triclinic AgGe2Te3 (P-1, #2) / r²SCAN+rVV10 / energy of formation: 0.01 eV/atom
(110) orthorhombic Ga3Cu5La2 surface (Ibam, #72) / r²SCAN / surface energy: 1.19 J/m2
Sr3Ru2O7 (Cmc21) / r²SCAN / shear modulus: 63 GPa / Young's modulus: 165 GPa
rhombohedral Zn4CdSe5 (R3m, #160) / r²SCAN+rVV10 / volume: 23.5 Å³/atom
(110) cubic In4HgTe3 surface (P-43m, #215) / r²SCAN+rVV10 / surface energy: 0.32 J/m2
orthorhombic VMgLiO4 (Cmcm, #63) / r²SCAN+rVV10 / volume: 10.6 Å³/atom; vs measured: volume = 10.80 Å³/atom (293 K, diffraction)
hexagonal Ni2Si3 (P63/mmc, #194), compare: mixture / LDA / volume in LDA: 12.48 Å³ per atom / formation energy in LDA: -0.512 eV per atom
orthorhombic TaHoN2 (Pnma, #62) / r²SCAN / bulk modulus: 238 GPa
tetragonal Bi2ZnSr (I4/mmm, #139), C interstitial / r²SCAN+rVV10 / binding energy of one added C atom: -3.64 eV / volume that one added C atom takes up: 21.0 Å³ / change of the cell's net moment with one C atom added: 0.00 μB
(1-21) triclinic Ni7Co4Fe surface (P-1, #2) / r²SCAN / work function: 4.97 eV
(001) orthorhombic Ni3W surface (Pmmn, #59), sites: 2 / RPA, on RPBE's structures / adsorption energy of CO in the RPA: -1.50 eV
monoclinic Cs3P2 (C2/c, #15) / r²SCAN+rVV10 / bulk modulus: 17 GPa
hexagonal IrFe3Sc2 (P63/mmc, #194) / r²SCAN / shear modulus: 74 GPa / Young's modulus: 186 GPa
rhombohedral Ga4C3 (R-3m, #166) / HSE06 / net moment: 0.00 μB/atom
YPd (Cmcm) / r²SCAN+rVV10 / bulk modulus: 92 GPa
La2Ru (Pnma), (001) surface, slab: large / RPBE / adsorption energy of CO by RPBE: -1.928 eV